Simulation summary

crystal, space group, system, theory, remark, result, observed
rutile NiF2, P42/mnm, -, optB86b-vdW, -, elastic constant C33 208 GPa; elastic constant C44 39.4 GPa; elastic constant C66 94.9 GPa, "C33 220.8 GPa (300 K, ultrasonic pulse superposition), C44 46.5 GPa (300 K, ultrasonic pulse superposition), C66 99.4 GPa (300 K, ultrasonic pulse superposition)"
weissbergite (thallium antimony sulfide), P-1, -, DFT (PBE), -, volume 29.5 Å³/atom, volume 26.66 Å³/atom (diffraction)
chalcopyrite copper gallium telluride, I-42d, -, DFT (PBE), -, isotropic shear modulus 24.7 GPa; isotropic Young's modulus 63.2 GPa; isotropic Poisson's ratio 0.278; elastic constant C11 69.2 GPa; elastic constant C12 37.2 GPa; elastic constant C13 36.7 GPa, "Young's modulus 60.4 GPa (chalcopyrite, ultrasound)"
Bi2Hg3S2Cl8, C2/m, -, revPBE+D3, -, formation energy -0.83 eV/atom, -
alpha-cesium antimony chloride, P321, -, hybrid DFT (HSE06), -, volume 35.5 Å³/atom, volume 33.68 Å³/atom (diffraction)
NaBa2Cu3S5, C2/m, -, MS2, -, volume 21.1 Å³/atom, "volume 21.35 Å³/atom (293 K, diffraction)"
Gd3Ga5O12, Ia-3d, on the r2SCAN structure, PBE0, -, calculated least direct gap 5.89 eV, "band gap 5.7 eV (garnet, 298 K)"
zero-dimensional perovskite Cs4PbBr6, R-3c, on the r2SCAN+rVV10 structure, G₀W₀@r2SCAN, -, calculated least direct gap 6.20 eV, optical gap 3.9 eV (Pb2+ A-band transition energy)
W, Im-3m, -, r2SCAN+rVV10, -, lattice constant a 3.161 Å, "a = 3.16 Å (powder, Debye-Scherrer X-ray diffraction)"
spinel zinc gallate, Fd-3m, -, r2SCAN+D4, -, elastic constant C33 276 GPa; elastic constant C44 120 GPa; elastic constant C66 120 GPa, -
tetragonal BiOCl, P4/nmm, -, BLYP, it relaxed far from the starting structure; the highest of several in any direction, LO phonon at Γ 494 cm⁻¹, -
bcc lithium metal, -, -, BEEF-vdW, -, bulk modulus 16 GPa, bulk modulus 12.1 GPa
YAG (yttrium aluminum garnet), -, -, r2SCAN+rVV10, -, cohesive energy 6.93 eV per atom, -
fergusonite lanthanum niobate, -, -, RPBE, -, formation energy -3.01 eV/atom, -
cubic perovskite cesium lead trichloride, -, using the r2SCAN-rVV10 relaxed structure, evGW0, -, calculated least direct gap 3.98 eV, -
beta-silver(I) iodide, -, -, vdW-DF2, -, bulk modulus 22 GPa, "bulk modulus 24 GPa (B4, 295 K)"